Calculated properties

We ran PBEsol on CuLaBaS<sub>3</sub> (P2<sub>1</sub>/m) and found that its cell volume per atom is 25 Å^3/atom.

We ran PBEsol on Sr4NiCo3 (Pmm2) and found that its cell volume per atom is 25 Å^3/atom.

We ran r²SCAN on Ru<sub>3</sub>WTi<sub>2</sub>Ta<sub>2</sub> (P4/mmm) (SL with (m, n) = (4, 4)) and found that its cell volume per atom is 15 Å^3/atom.

When CoRuSc<sub>4</sub> (I422) is calculated with HSE06, the cell volume per atom is 19 Å^3/atom.

We ran r²SCAN on PdCoHf<sub>2</sub> (Amm2) and found that its cell volume per atom is 17 Å^3/atom.

When Ga<sub>3</sub>InP<sub>2</sub>As<sub>2</sub> (P-4m2) is calculated with PBEsol, the cell volume per atom is 23 Å^3/atom.

We ran r²SCAN+D3(BJ) on LuHBr2 (P63/mmc) and found that its cell volume per atom is 21 Å^3/atom.

When SnTeSe (P-3m1) (4 + 4 superlattice) is calculated with rev-vdW-DF2, the cell volume per atom is 28 Å^3/atom.

We ran HISS on PtYbSb (F-43m) and found that its cell volume per atom is 24 Å^3/atom.

We ran LDA on TlSb<sub>2</sub> (P6/mmm) and found that its cell volume per atom is 27 Å^3/atom.

When wurtzite HgTe (P63mc) is calculated with r²SCAN (remark: doubtful), the cell volume per atom is 36 Å^3/atom. In experiments on HgTe (F-43m), the volume is 33.85 Å³/atom (diffraction).

We ran r²SCAN on GaScYLaC (Pmm2) (SL with (m, n) = (2, 2)) and found that its cell volume per atom is 23 Å^3/atom.

When W<sub>3</sub>Mo<sub>3</sub>Ge<sub>2</sub> (R32) (SL with (m, n) = (1, 1)) is calculated with LAK, the cell volume per atom is 16 Å^3/atom.

When Cr<sub>3</sub>Ge (Pm-3n) is calculated with HSE06, the cell volume per atom is 12 Å^3/atom.

When PbSnTi<sub>6</sub> (F4<sub>1</sub>32) (SL with (m, n) = (2, 2)) is calculated with r²SCAN, the cell volume per atom is 18 Å^3/atom.

When MoNbN<sub>2</sub> (P6<sub>3</sub>/mmc) is calculated with PET-OMat-S (machine-learned potential), the cell volume per atom is 11 Å^3/atom.

When Cu<sub>3</sub>Cr (Pm-3m) is calculated with rMS-RPBEl (remark: not the ground state; doubtful), the cell volume per atom is 13 Å^3/atom.

We ran PBEsol on Nb<sub>2</sub>GaScO<sub>8</sub> (P2) (SL with (m, n) = (1, 1)) and found that its cell volume per atom is 11 Å^3/atom.

When NiPt<sub>2</sub>PdSiGe (P3m1) (SL with (m, n) = (4, 4)) is calculated with r²SCAN, the cell volume per atom is 15 Å^3/atom.

We ran HSE03 on Fe<sub>2</sub>NbMg (Fm-3m) (remark: doubtful) and found that its cell volume per atom is 16 Å^3/atom.

When Ga<sub>2</sub>Al<sub>2</sub>Se<sub>3</sub>STe<sub>2</sub> (Pm) (SL with (m, n) = (2, 2)) is calculated with r²SCAN, the cell volume per atom is 28 Å^3/atom.

When cubic NbCaO<sub>3</sub> is calculated with PBEsol, the cell volume per atom is 13 Å^3/atom.

We ran r²SCAN on Pt<sub>3</sub>Pd<sub>3</sub>Ti<sub>2</sub> (R-3m) (SL with (m, n) = (2, 2)) and found that its cell volume per atom is 15 Å^3/atom.

When ScTiCuAl3 (P-6m2) (2 + 2 superlattice) is calculated with PBEsol, the cell volume per atom is 16 Å^3/atom.

We ran PBEsol on BaSrFe2Co2P4 (C222, orthorhombic) (1 + 1 superlattice) and found that its cell volume per atom is 17 Å^3/atom.

We ran r²SCAN+D3(BJ) on Zr<sub>2</sub>Hf<sub>2</sub>S<sub>7</sub>Te (Cm) and found that its cell volume per atom is 24 Å^3/atom.

When zinc-blende HgSe (F-43m) is calculated with Stillinger-Weber (force field), the cell volume per atom is 28 Å^3/atom. When HgSe (F-43m) is measured, the volume is 27.98 Å³/atom (diffraction).

We ran MACE-MPA-0 (machine-learned potential) on Zr2Fe (I4/mmm) and found that its cell volume per atom is 18 Å^3/atom. As measured, Zr2Fe (I4/mcm) has a volume of 19.01 Å³/atom (diffraction).

We ran HSE06 on CoLa<sub>2</sub>Ba (R3m) and found that its cell volume per atom is 38 Å^3/atom.

We ran PET-OMAD-S (machine-learned potential) on VZnAl2 (I-4m2) and found that its cell volume per atom is 14 Å^3/atom.

When AlLaSe<sub>2</sub> (Pm) is calculated with vdW-DF-C09, the cell volume per atom is 24 Å^3/atom.

When VZn<sub>2</sub>Se<sub>2</sub>S<sub>2</sub> (C2) (SL with (m, n) = (1, 1)) is calculated with SevenNet-l3i5 (machine-learned potential), the cell volume per atom is 23 Å^3/atom.